[MS0] Hf3Fe (P4/mmm): cell volume per atom = 18.4 Å3/atom
[DFT (PBEsol)] ZrSeS (P-4m2), under uniaxial strain of -0.5% in the [100] direction: cell volume per atom = 23.8 Å3/atom
[HSE06 hybrid DFT] Ir2In5 (C2/c): cell volume per atom = 20.5 Å3/atom
[HSE06 hybrid DFT] Ge5MoRh4 (P4/mmm): cell volume per atom = 14.1 Å3/atom
[PET-OMat-S+D3(BJ) (machine-learned potential)] PbBa4SeI2 (P2/m), under biaxial strain of -1.5% in the (001) plane: cell volume per atom = 42.4 Å3/atom
[PET-OMat-S (machine-learned potential)] KHfTe2 (R3m): cell volume per atom = 31.6 Å3/atom
[DFT (PBEsol)] Ni8Co4Fe (C2/m), under 8 GPa pressure: cell volume per atom = 10.1 Å3/atom
[PET-OMAD-S (machine-learned potential)] orthorhombic NiGe, under biaxial strain of -1% in the (001) plane: cell volume per atom = 13.0 Å3/atom; vs measured: unstrained NiGe (Pnma): volume = 13.40 Å³/atom (diffraction)
[rVV10] PaRbF6 (Cmme), under 2.5 GPa pressure: cell volume per atom = 16.8 Å3/atom; vs measured: PaRbF6 (Cmme) at ambient pressure: volume = 17.73 Å³/atom (diffraction)
[DFT (PBEsol)] RhPtW6 (P4/mmm): cell volume per atom = 15.3 Å3/atom
[r2SCAN meta-GGA] HgPb2STe2 (I4/mmm): cell volume per atom = 32.4 Å3/atom
[HSE06 hybrid DFT] RuAl2 (I4/mmm), +1.5% biaxial strain in the (100) plane: cell volume per atom = 13.9 Å3/atom
[PET-MAD-S 1.6 (machine-learned potential)] Ti4HfN5 (I4/mmm), under uniaxial strain of +2.25% in the [110] direction: cell volume per atom = 10.2 Å3/atom
[DFT (PBEsol)] kesterite-type SnHgCu2Se4: cell volume per atom = 24.3 Å3/atom; vs measured: SnHgCu2Se4 (I-42m): volume = 24.25 Å³/atom (diffraction)
[vdW-DF2] AlSiO3 (P-31m), under biaxial strain of +1% in the (0001) plane: cell volume per atom = 11.6 Å3/atom
[vdW-DF] Ru7Ag (Fm-3m): cell volume per atom = 14.8 Å3/atom
[SevenNet-l3i5+D3(BJ) (machine-learned potential)] C18Br6 (Fdd2), under 3 GPa pressure: cell volume per atom = 16.2 Å3/atom; vs measured: C18Br6 (Fdd2) at ambient pressure: volume = 19.28 Å³/atom (150 K, diffraction)
[PET-OMAD-S (machine-learned potential)] SnSi3 (Pmmn): cell volume per atom = 23.2 Å3/atom
[HSE06 hybrid DFT] MnGa4CuSe8 (R3m), under biaxial strain of +4.5% in the (0001) plane: cell volume per atom = 23.1 Å3/atom
[DFT (PBEsol)] YLuN2 (P-3m1): cell volume per atom = 13.7 Å3/atom
[r2SCAN meta-GGA] Li2CdSiS2Se2 (Fmm2): cell volume per atom = 22.1 Å3/atom
[r2SCAN meta-GGA] Zn3Hg3Se4Te2 (P3m1): cell volume per atom = 28.0 Å3/atom
[Stillinger-Weber (force field)] Zn2Cd5STe6 (Cm): cell volume per atom = 30.9 Å3/atom
[SCAN+rVV10] MoWCd2N4 (P-6m2): cell volume per atom = 11.3 Å3/atom